Task: estimate the PBE+D3(BJ) result for Sb-site Ge (site 1 of 2) in ordered BiSbS0.5Te2.5 in Cm, #8 (1 in 6).
Answer: lattice constant a 7.336 Å, lattice constant b 4.217 Å, lattice constant c 19.82 Å, mean distance from the doped site to its 6 nearest neighbours 2.981 Å and change in volume per atom -1.457 %

Q: What does PBE+D3(BJ) give for W-site Nb in 2H-tungsten diselenide in P6_3/mmc, #194 (1 in 8)?
A: The lattice constant a is 3.299 Å, the lattice constant c is 12.64 Å, the mean distance from the doped site to its 6 nearest neighbours is 2.562 Å and the change in volume per atom is 0.223 %.

Q: What does LDA give for CaCdSn in P31m, #157?
A: The lattice constant a is 7.446 Å and the lattice constant c is 4.550 Å.

Task: estimate the PBEsol result for IrCoAl4 in P4/mmm.
Answer: lattice constant a 4.176 Å and lattice constant c 5.421 Å

Task: estimate the PBEsol result for Nb-site Sb (next to 6 N) in Nb3CN2 in P-6m2, #187 (1 in 12).
Answer: lattice constant a 2.984 Å, lattice constant c 8.615 Å, mean distance from the doped site to its 6 nearest neighbours 2.379 Å and change in volume per atom 2.241 %

Q: What does PBE give for Fe-site Cr in Co4Al3Fe in Im-3m, #229 (1 in 4)?
A: The lattice constant a is 5.700 Å, the mean distance from the doped site to its 8 nearest neighbours is 2.476 Å and the change in volume per atom is 0.042 %.

Task: estimate the PBE+D3(BJ) result for antimony trisulfide (Sb2S3) in Pnma, #62.
Answer: lattice constant a 11.16 Å, lattice constant b 3.842 Å and lattice constant c 10.91 Å
In the lab, it shows a = 11.311, b = 3.836, c = 11.229 Å (diffraction, on the paper's own axes).

Task: estimate the PBEsol result for Te-site Se in ordered HgS0.5Te0.5 in R3m, #160 (1 in 7).
Answer: lattice constant a 4.364 Å, lattice constant c 21.48 Å, mean distance from the doped site to its 4 nearest neighbours 2.655 Å and change in volume per atom -1.391 %

Task: estimate the PBEsol result for LaSO in Cmce, #64.
Answer: lattice constant a 13.15 Å, lattice constant b 5.868 Å, lattice constant c 5.863 Å, density 5.491 g/cm³, mean distance to the nearest neighbour 2.280 Å and shortest distance between two atoms 2.103 Å
In the lab, LaSO (Cmce) shows a = 13.215, b = 5.943, c = 5.938 Å (diffraction, on the paper's own axes).

Q: What does PBEsol give for As substituting for Ge (next to 2 Pb and 2 Si) in PbSi2Ge3 in Imm2 (6.67% As)?
A: The lattice constant a is 4.058 Å, the lattice constant b is 12.24 Å, the lattice constant c is 5.838 Å, the mean distance from the doped site to its 4 nearest neighbours is 2.581 Å and the change in volume per atom is 0.318 %.

Task: estimate the PBE result for iron(III) tantalate (FeTaO4) in C2/m, #12.
Answer: lattice constant a 12.72 Å, lattice constant b 3.875 Å, lattice constant c 6.727 Å, density 6.306 g/cm³, mean distance to the nearest neighbour 1.925 Å and β of the conventional cell 107.2 °

Task: estimate the PBE result for As substituting for S in LaCuOS in P4/nmm (12.5% As).
Answer: lattice constant a 4.004 Å, lattice constant c 8.623 Å, mean distance from the doped site to its 4 nearest neighbours 2.438 Å and change in volume per atom 1.227 %

Q: What does PBE give for Al-site Be (next to 4 As) in Al3As2Sb in P3m1, #156 (16.7% Be)?
A: The lattice constant a is 4.075 Å, the lattice constant c is 10.25 Å, the mean distance from the doped site to its 4 nearest neighbours is 2.382 Å and the change in volume per atom is -4.406 %.

Task: estimate the PBEsol result for Pt3NiAl4 in R3, #146 (under -0.5% of biaxial strain in the (0001) plane ({111} on the underlying cubic axes)).
Answer: lattice constant a 6.772 Å and lattice constant c 8.353 Å

Q: What does PBEsol give for ordered WNbAs0.5P1.5 in Fmm2, #42?
A: The lattice constant a is 6.538 Å, the lattice constant b is 6.562 Å and the lattice constant c is 11.38 Å.

Q: What does r2SCAN give for VCo2Ni in R-3m, #166 (remark: doubtful)?
A: The lattice constant a is 4.984 Å, the lattice constant c is 18.21 Å, the density is 8.678 g/cm³, the mean distance to the nearest neighbour is 2.436 Å and the mean distance from V to its 12 nearest neighbours is 2.496 Å.

Q: What does PBEsol give for F substituting for O (site 3 of 4) in BaSrTi2O6 in P4mm (1 in 18)?
A: The lattice constant a is 3.958 Å, the lattice constant c is 7.872 Å, the mean distance from the doped site to its 2 nearest neighbours is 2.145 Å and the change in volume per atom is 0.217 %.

Q: What does PBE give for Cu3In2AlO6 in C2/m?
A: The lattice constant a is 15.00 Å, the lattice constant b is 3.169 Å, the lattice constant c is 6.803 Å, the density is 5.889 g/cm³, the mean distance to the nearest neighbour is 1.918 Å and the β of the conventional cell is 108.6 °.

Q: What does r2SCAN give for O-site N (site 5 of 5) in HfWO5 in Pm, #6 (1 in 20)?
A: The lattice constant a is 3.856 Å, the lattice constant b is 3.793 Å, the lattice constant c is 6.618 Å, the mean distance from the doped site to its nearest neighbour is 1.770 Å and the change in volume per atom is 0.875 %.

Task: estimate the rVV10 result for AlB3P4 in C2/m.
Answer: lattice constant a 11.44 Å, lattice constant b 6.624 Å, lattice constant c 7.413 Å, density 2.245 g/cm³, mean distance to the nearest neighbour 1.936 Å and β of the conventional cell 105.0 °

Task: estimate the PBEsol result for S-site Cl in defect chalcopyrite cadmium thiogallate in I-4, #82 (1 in 20).
Answer: lattice constant a 5.548 Å, lattice constant c 10.29 Å, mean distance from the doped site to its 3 nearest neighbours 2.555 Å and change in volume per atom 1.990 %

Task: estimate the rev-vdW-DF2 result for Sn-site Cr in SnPtSe4 in P-3m1, #164 (1 in 4).
Answer: lattice constant a 3.815 Å, lattice constant c 10.64 Å, mean distance from the doped site to its 6 nearest neighbours 2.541 Å and change in volume per atom -4.034 %

Q: What does PBE+D3(BJ) give for In2GaS4 in P3m1, #156?
A: The lattice constant a is 3.921 Å, the lattice constant c is 12.56 Å, the density is 4.246 g/cm³, the mean distance to the nearest neighbour is 2.456 Å and the mean spacing of the layers is 12.56 Å.

Task: estimate the PBE result for Sc-site Zr in MgCu2-type ScFe2 (1 in 8).
Answer: lattice constant a 6.981 Å, mean distance from the doped site to its 16 nearest neighbours 2.929 Å and change in volume per atom 0.388 %